Compound & Space group & Functional & Remark & Result & measured \\
\hline
Na$_{4}$CdP$_{2}$ & R$\bar{3}$m & r2SCAN+rVV10 with independent particles and HSE06's gap, where absorption reaches 1 per μm & by direct transitions alone, 0.54 eV above the indirect gap & photon energy at which absorption reaches 1 per μm 2.00 eV & - \\
demicheleite-(I) (BiSI) & Pnma & r2SCAN+D4 & - & holes' least distance to the next band, among the states near their edge 0.00 eV; hole mass in the lightest direction 0.98 mₑ; hole mass in the heaviest direction 1.93 mₑ; holes' distance to the next band at their edge 0.12 eV & - \\
KNO2 & Imm2 & HSE06 hybrid DFT & - & calculated least direct gap 4.62 eV & - \\
Sr$_{2}$GeO$_{4}$ & I4/mmm & a calculation of effective masses (r2SCAN on HSE06's structure, without spin-orbit coupling) & - & mean hole mass 1.76 mₑ; density-of-states mass of the electrons 0.42 mₑ; electron mass in the lightest direction 0.39 mₑ; electron mass in the heaviest direction 0.51 mₑ; electrons' distance to the next band at their edge 2.35 eV; density-of-states mass of the holes 3.45 mₑ & - \\
KBr3 & Pbca & r2SCAN+rVV10 & - & calculated least direct gap 2.46 eV & - \\
Cs$_{2}$AgBAs$_{2}$ & C2/m & r2SCAN meta-GGA & - & volume 35.4 Å³ per atom & - \\
delafossite CuGaO2 & R-3m & DD-r2SCANH with spin-orbit coupling & - & calculated band gap 2.86 eV & band gap 2.55 eV (powder, optical absorption) \\
Ni3Tl2Se2 & R-3m & r2SCAN meta-GGA & the magnetic order is undecided & net magnetic moment 0.00 μB per atom & - \\
chalcopyrite BeGeP$_{2}$ & - & at 0 K, r2SCAN & - & largest clamped Pockels coefficient r 1.19 pm/V; largest clamped n³r 35.4 pm/V; clamped n³r over the permittivity along the field in the best direction 3.29 pm/V & - \\
CaPdCd2 & Pnma & r2SCAN meta-GGA & - & share of sunlight that a flat surface absorbs 31 %; plasmonic quality −ε1/ε2 at 633 nm 0.81; reflectance at 633 nm 69 %; transmittance of daylight through a film 10 nm thick 40 %; contrast of the reflectance between polarisations at 633 nm 11 points; ratio of the second-greatest to the greatest of the three principal plasma energies 0.91 & - \\
Li5NdB16O28 & P1 & r2SCAN meta-GGA & - & formation energy -2.63 eV per atom & - \\
NH$_{4}$GeF$_{3}$ & R3m & r2SCAN meta-GGA & - & calculated least direct gap 5.56 eV & - \\
LiRh6BP3 & P-6m2 & r2SCAN meta-GGA & - & formation energy -0.67 eV per atom & - \\
Zr6CuTe2 & P-62m & DFT (PBEsol) & - & resistivity at 300 K of a square wire 8 nm wide 34.1 μΩ cm & - \\
Pd3Tl2Se2 & R-3m & r2SCAN meta-GGA & - & density 9.88 g/cm³; energy above competing phases -18 meV/atom; cohesive energy 3.47 eV/atom; states at Fermi level 0.50 per eV per atom & - \\
BaGa$_{3}$SCl$_{3}$ & Pm$\bar{3}$m & r2SCAN+D3 & - & volume 28.4 Å³ per atom & - \\
ScTlPo$_{2}$ & R$\bar{3}$m & r2SCAN meta-GGA & - & net magnetic moment 0.00 μB per atom & - \\
ordered Rb$_{0.5}$Na$_{0.5}$I & R$\bar{3}$m & a fit to the RPA's screening (on r2SCAN's bands) & - & inverse range of the screening 1.13 Å⁻¹ & - \\
β-GaO(OH) & Pmn2$_{1}$ & r2SCAN meta-GGA & - & electronic permittivity by r2SCAN 3.72 & - \\
NaSi$_{2}$P$_{3}$ & Cc & r2SCAN+rVV10 & - & calculated least direct gap 1.18 eV & - \\
TlInSe$_{2}$ & R3m & HSE06 hybrid DFT & - & calculated band gap 0.77 eV & TlInSe2 (I4/mcm): band gap 1.12 eV (thermal gap from electrical transport) \\
BaCuSeF & P4/nmm & the Wannier-Mott model (on r2SCAN's masses and permittivity) & - & radius of the exciton by the Wannier-Mott model 9.2 Å; binding energy of the exciton by the Wannier-Mott model 0.146 eV & - \\
LiLa$_{4}$CuO$_{8}$ & Cmmm & a calculation of effective masses (r2SCAN on HSE06's structure, without spin-orbit coupling) & - & hole mass in the heaviest direction 8.26 mₑ; holes' distance to the next band at their edge 1.02 eV; electrons' least distance to the next band, among the states near their edge 2.97 eV; holes' least distance to the next band, among the states near their edge 0.63 eV & - \\
CsCu2S2 & I4/mmm & r2SCAN meta-GGA & - & calculated band gap 0.00 eV & - \\